Calculations on the tantalum silicide Ta₂Si (#140) (+1.2% axial strain in the [100] direction) with rSCAN yield a density of states within about 0.2 eV of the Fermi level of 0.506 states/eV per atom, an energy relative to the unstrained cell of 1.621 meV/atom and a uniaxial stress, positive in tension of 2.844 GPa.
With DFT (r2SCAN), we obtain for ordered ScGa₀.₅Al₀.₅ (#225) a density of states within about 0.2 eV of the Fermi level of 0.412 states/eV per atom.
Calculations on MgTiPt2 (P4/mmm) with HISS yield a density of states within about 0.2 eV of the Fermi level of 0.308 states/eV per atom, a spin polarisation near the Fermi level of 4.39 % and a largest spin moment on one atom of 0.806 μB.
With r2SCAN+rVV10, we obtain for Be₃HgS₂Te₂ (#160) a density of states within about 0.2 eV of the Fermi level of 0.191 states/eV per atom.
Calculations on Ti₂Cu intermetallic (#11) with r2SCAN+SOC yield a density of states within about 0.2 eV of the Fermi level of 1.070 states/eV per atom.
With DFT (r2SCAN), we obtain for YPt2Zn (I4/mmm) a density of states within about 0.2 eV of the Fermi level of 0.316 states/eV per atom, a mean Fermi velocity of 7.348 10⁵ m/s, a Drude plasma energy (mean over directions) of 5.423 eV, a Drude plasma energy (in the basal plane) of 4.062 eV, a Drude plasma energy (along c) of 7.433 eV and a resistivity times mean free path, ρλ (mean over directions) of 13.92 10⁻¹⁶ Ω m².
Calculations on SnGe3 (R3m) (+0.5% biaxial strain in the (0001) plane) with DFT (PBEsol) yield a density of states within about 0.2 eV of the Fermi level of 0.070 states/eV per atom, an energy relative to the unstrained cell of 0.453 meV/atom and a mean in-plane stress, positive in tension of 0.648 GPa.
With HISS, we obtain for cubic FeBaO₃ (#221) (under biaxial strain of +1.2% in the (111) plane) a density of states within about 0.2 eV of the Fermi level of 0.089 states/eV per atom, a spin polarisation near the Fermi level of 100 %, a largest spin moment on one atom of 3.879 μB, an energy relative to the unstrained cell of 4.023 meV/atom and a mean in-plane stress, positive in tension of 4.314 GPa.
With hybrid DFT (HSE06), we obtain for L10 AuCu (P4/mmm) (-2% uniaxial strain along [100]) a density of states within about 0.2 eV of the Fermi level of 0.191 states/eV per atom, a mean Fermi velocity of 13.30 10⁵ m/s and a uniaxial stress, positive in tension of -4.370 GPa.
With DFT (r2SCAN), we obtain for Ti₃Ta intermetallic (#63) a density of states within about 0.2 eV of the Fermi level of 1.055 states/eV per atom.
With DFT (r2SCAN), we obtain for Ti3Se (Cmcm) a density of states within about 0.2 eV of the Fermi level of 0.695 states/eV per atom.
Calculations on Y2ZrN3 (P-3m1) (at 8 GPa) with hybrid DFT (HSE06) yield a density of states within about 0.2 eV of the Fermi level of 0.156 states/eV per atom.
Calculations on the yttrium platinum telluride Y₂Pt₂Te (#187) with hybrid DFT (HSE06) yield a density of states within about 0.2 eV of the Fermi level of 0.720 states/eV per atom.
Calculations on CoNi3Al2 (P2/m) with HISS (remark: doubtful: it relaxed to a cell whose proportions differ from the given one's by over 8%) yield a density of states within about 0.2 eV of the Fermi level of 0.181 states/eV per atom, a spin polarisation near the Fermi level of 19.69 % and a largest spin moment on one atom of 1.899 μB.
Calculations on CaLaAg₂ intermetallic (#225) with TPSS yield a density of states within about 0.2 eV of the Fermi level of 0.771 states/eV per atom and a mean Fermi velocity of 4.346 10⁵ m/s.
With hybrid DFT (HSE06), we obtain for the gold silver indium antimonide Au₂AgInSb (#156) (remark: doubtful: it relaxed to a cell whose proportions differ from the given one's by over 8%) a density of states within about 0.2 eV of the Fermi level of 0.304 states/eV per atom.
With hybrid DFT (HSE06), we obtain for AuAg3 (P-6m2) a density of states within about 0.2 eV of the Fermi level of 0.237 states/eV per atom and a mean Fermi velocity of 14.55 10⁵ m/s.
Calculations on CuSnGe2O6 (R3) with hybrid DFT (HSE06) yield a density of states within about 0.2 eV of the Fermi level of 0.192 states/eV per atom.
Calculations on BaZn intermetallic (#63) with optB88-vdW yield a density of states within about 0.2 eV of the Fermi level of 0.904 states/eV per atom and a mean Fermi velocity of 2.898 10⁵ m/s.
Experiment gives Ni0.5Pt0.5 (alloy, Fm-3m) an ordered moment of 0.28 μB (for Ni, magnetic diffuse neutron scattering). With DFT (r2SCAN), we obtain for PtNi intermetallic (#166) a density of states within about 0.2 eV of the Fermi level of 0.618 states/eV per atom, a mean Fermi velocity of 5.454 10⁵ m/s, a spin polarisation near the Fermi level of -42.61 % and a largest spin moment on one atom of 0.984 μB.
With MS0, we obtain for BAl2P3 (Immm) a density of states within about 0.2 eV of the Fermi level of 0.341 states/eV per atom.
With TM, we obtain for ScPt₂Zn₃ intermetallic (#191) a density of states within about 0.2 eV of the Fermi level of 0.564 states/eV per atom.
Calculations on the scandium nickel germanide Sc₂Ni₂Ge (#71) with r2SCAN+rVV10 yield a density of states within about 0.2 eV of the Fermi level of 0.683 states/eV per atom.
Calculations on ordered CaIn₀.₅Ga₀.₅As (#99) (at 3 GPa) with DFT (r2SCAN) yield a density of states within about 0.2 eV of the Fermi level of 0.268 states/eV per atom.